First-principles data

monoclinic GaAlO3 (C2/m), (100) surface, 11.5 Å film by LDA -> calculated E_g^dir 3.255 eV [observed: GaAlO3 (alloy, R-3c): band gap 6.45 eV (film, XPS energy-loss onset)]
YNbO4 (001) surface (P2/c, No. 13), 5.3 Å film by PBE0@PBE -> calculated E_g^dir 6.715 eV [observed: bulk YNbO4 (monoclinic fergusonite, C2/c): band gap 4.55 eV (powder, UV-vis diffuse reflectance)]
antifluorite Mg2Ge (111) surface, 3.7 Å film by HSE06@PBE -> calculated E_g^dir 1.216 eV [observed: bulk Mg2Ge (antifluorite, Fm-3m): smallest direct gap 1.64 eV (E0 transition at k = 0, tentative assignment, electroreflectance)]
NaSi2N3 (110) surface (Cmc21, No. 36), 4.8 Å film by HSE06@PBE -> calculated E_g^dir 4.238 eV